compound & space group & system & measured & method & remark & result \\
\hline
Zn$_{4}$Nb & #166 & lattice parameters set to NbAu$_{4}$ values & - & PBEsol & - & electronic density of states near the Fermi level (within about 0.2 eV) 0.595 states/eV per atom \\
Sr$_{2}$Pb$_{2}$Mg$_{2}$P$_{2}$BiSb & #8 & - & - & PET-MAD-S 1.6 (machine-learned potential) & - & lowest Γ-point phonon frequency excluding acoustic modes (imaginary reported as negative) 26.08 cm^-1 \\
CS$_{2}$ & #62 & at 1 gigapascals & CS2 (Cmce) at ambient pressure: highest zone-centre phonon 1530 cm⁻¹ (ATR infrared) & PBEsol+D3(BJ) & without LO-TO splitting & maximum zone-center phonon frequency (no LO-TO splitting) 1533 cm^-1 \\
B3 TiC & - & - & TiC (Fm-3m): shear modulus 188.51 GPa, Poisson's ratio 0.185, longitudinal speed of sound 10.12 km/s (ceramic, ultrasonic pulse-echo), transverse speed of sound 6.1 km/s (ceramic, 96% dense, pulse-echo ultrasonic); TiC (rocksalt, Fm-3m): Young's modulus 430 GPa & PET-MAD-S 1.6 (machine-learned potential) & - & arithmetic mean of the Voigt and Reuss shear moduli 43.79 GPa; Young's modulus (Voigt–Reuss–Hill average) 120.5 GPa; energy relative to the rock-salt phase 700.3 meV per atom; ν$_{VRH}$ 0.376; polycrystalline longitudinal sound velocity 7.616 km s⁻¹; v$_{t}$ (polycrystal) 3.399 km s⁻¹ \\
chalcopyrite CdSiAs$_{2}$ & - & ε_[001] = -1%, uniaxial & - & HSE06 & - & cell volume per atom 23.9 Å³/atom \\
Sn$_{2}$Co$_{3}$Cr$_{2}$ & #160 & - & - & PBEsol & - & cell volume per atom 14.0 Å³/atom \\
Sb$_{3}$Te$_{4}$ & #176 & - & - & HSE06 & - & cell volume per atom 34.1 Å³/atom \\
Ta$_{2}$Zr$_{2}$C$_{3}$ & #12 & - & - & r2SCAN & - & shortest Zr–neighbor distance in the first coordination shell 2.299 angstrom; longest Zr–X distance (X = first-shell neighbor) 2.366 angstrom \\
CrS & #194 & - & CrS (phase not stated): formation enthalpy -37.2 kcal/mol (298 K) & PET-OMat-S (machine-learned potential) & not the ground state & formation enthalpy -0.47 eV per atom \\
InAu$_{5}$Pd$_{6}$ & #10 & - & - & PBEsol & - & arithmetic mean of the Voigt and Reuss shear moduli 44.11 GPa; Young's modulus (Voigt–Reuss–Hill average) 122.3 GPa; ν$_{VRH}$ 0.387; polycrystalline longitudinal sound velocity 3.977 km s⁻¹; v$_{t}$ (polycrystal) 1.709 km s⁻¹; Debye temperature from elastic constants 228.5 K \\
D022 Al$_{3}$Nb & #139 & - & - & PET-MAD-S 1.6 (machine-learned potential) & - & formation enthalpy -0.47 eV per atom \\
In6AsP5 & P31m & - & - & HSE06 & - & calculated E$_{g}$^dir 1.278 eV \\